DFT results

With LDA, we obtain for 2H-WSe2 [P63/mmc] (-2% biaxial strain in the (0001) plane) (remark: without LO-TO splitting) a highest optical phonon frequency at Γ of 315 1/cm. As measured, unstrained WSe2 (P63/mmc) has a highest zone-centre phonon of 310 cm⁻¹ (resonant Raman scattering).

Calculations on alpha-cristobalite GeO2 with PBE yield an elastic stiffness c44 of 42.00 GPa, a Poisson's ratio (Hill) of 0.068, a longitudinal sound velocity vl (polycrystalline) of 3.754 km s⁻¹, a polycrystalline transverse sound velocity of 2.556 km s⁻¹ and a Debye temperature ΘD from the average sound velocity of 330.5 K. As measured, GeO2 (amorphous) has a longitudinal speed of sound of 3.61 km/s (290 K) and a Debye temperature of 309 K (low-temperature limit). As measured, GeO2 (amorphous, vitreous) has a Poisson's ratio of 0.197 (298 K). As measured, GeO2 (rutile, P42/mnm) has a transverse speed of sound of 4.9 km/s (298 K).

With PBEsol, we obtain for HfZrTi2O8 [No. 25] an average volume per atom of 9.9 Å^3/atom.

With PBE+D3(BJ), we obtain for zinc-blende AlAs [F-43m] (at 6 GPa) an average volume per atom of 21.2 Å^3/atom. When AlAs (F-43m) at ambient pressure is measured, the volume is 22.67 Å³/atom (diffraction).

With HSE06, we obtain for TiSn3S4Se4 [No. 8] (uniaxial strain ∥ [100]: -1.5%) a theoretical energy band gap of 0.67 eV.

Calculations on ZrSi5N8 [R-3m] with PBEsol yield a formation energy of -0.98 eV per atom.

With PBE, we obtain for Cu2SnPd [No. 187] (same cell size and shape as Cu2SnBi) an average nearest-neighbor distance of 2.661 Å and a mean distance between the palladium site and the 6 closest atoms of 2.791 Å.

Calculations on CdSiAsCl [No. 156] (same cell size and shape as CdSiSbCl) with rev-vdW-DF2 yield an average nearest-neighbor distance of 2.562 Å and a mean first-shell distance at the As site of 2.613 Å.

Calculations on aktashite (Cu6Hg3As4S12) (uniaxial strain ∥ [0001]: +1.5%) with HSE06 yield a theoretical lowest direct bandgap of 1.149 eV.

Calculations on a 2D form of FeSe (+2% uniaxial strain along the shortest lattice vector, other dimensions fixed) with PBE (remark: doubtful) yield a lowest zone-centre optic mode frequency (negative when imaginary) of 143.1 1/cm.

Calculations on CdHg3Se4 [No. 215] (-1% (001) biaxial strain) with LDA yield a theoretical energy band gap of 0.00 eV.

Calculations on HfSiN2O [No. 9] with r2SCAN yield a formation energy of -2.02 eV per atom.

Calculations on AuGaH4 [No. 65] with PBE yield an electronic density of states near the Fermi level (within about 0.2 eV) of 0.009 states/eV per atom.

With LDA, we obtain for SnSiO4 [C2] a theoretical lowest direct bandgap of 2.719 eV.

With PBE+U, we obtain for Ba3ScMnO6 [No. 15] an a of 9.331 Å, a b of 10.32 Å, a c lattice constant of 7.284 Å and a cell angle beta (conventional cell) of 94.70 °.

With PBE+D3(BJ), we obtain for In4TeSeS2 [P3m1] (+1% biaxial strain in the (0001) plane) an E(ε) − E(0) of 1.259 meV per atom and a ⟨σ∥⟩ (tension positive) of 0.694 GPa.